- In3Mg in Pm-3m, constrained to the NaIn3 lattice: r²SCAN+D3(BJ) electronic DOS in a window of about ±0.2 eV centered on the Fermi energy 0.359 states/eV per atom
- SnSiO4 in Cmmm, (001)-plane biaxial strain: +0.75%: HSE06 hybrid DFT calculated E_g^dir 3.553 eV
- CoCu in P-6m2, +2.25% biaxial strain in the (10-10) plane: r2SCAN meta-GGA electronic DOS in a window of about ±0.2 eV centered on the Fermi energy 0.513 states/eV per atom, avg. Fermi velocity v_F 5.371 10⁵ m/s, spin polarization ratio near the Fermi energy -44.97 %, maximum local spin moment 1.881 μB
- K2AgVSe4 in Fddd, -2% biaxial strain in the (001) plane: GGA-PBEsol unit-cell parameter a 5.758 angstrom, length of lattice vector b 12.92 angstrom, c-axis lattice parameter 23.22 angstrom, ρ_calc 4.251 g/cm^3, mean NN distance 2.572 angstrom, shortest V nearest-neighbour distance 2.303 angstrom; vs expt.: K2AgVSe4 (Fddd): a = 5.972, b = 13.302, c = 23.099 Å (diffraction, on the paper's own axes)
- SnIn2 in Fm-3m: HSE06 hybrid DFT calculated bandgap energy 0.00 eV
- GeH4 in Cmcm: TPSS electronic DOS in a window of about ±0.2 eV centered on the Fermi energy 0.135 states/eV per atom
- ScAuSSe in Pmm2, constrained to the AuInSSe lattice: PBE+D3(BJ) mean NN distance 2.534 angstrom, mean bond length between the Sc site and its 8 nearest neighbours 2.783 angstrom
- gamma-Si3N4 in Fd-3m: GGA-PBE energy relative to the I-43d phase 41.40 meV/atom
- TiHfMg2O6 in P4/mmm: GGA-PBEsol ρ_calc 5.071 g/cm^3, mean NN distance 2.069 angstrom, unit-cell parameter a 3.945 angstrom, c-axis lattice parameter 7.806 angstrom, mean bond length between the Hf site and its 6 nearest neighbours 1.996 angstrom
- PdPt3Ge2Si2 in Pm, uniaxial [001] strain of +0.8%: PET-MAD-S 1.6 (machine-learned potential) cell volume per atom 15.8 Å³/atom
- NbTaC2 in Pmm2: GGA-PBEsol cell volume per atom 11.3 Å³/atom
- Zn2PI in P3m1: PBE+D3(BJ) unit-cell parameter a 4.043 angstrom, c-axis lattice parameter 7.144 angstrom, ρ_calc 4.739 g/cm^3, mean NN distance 2.408 angstrom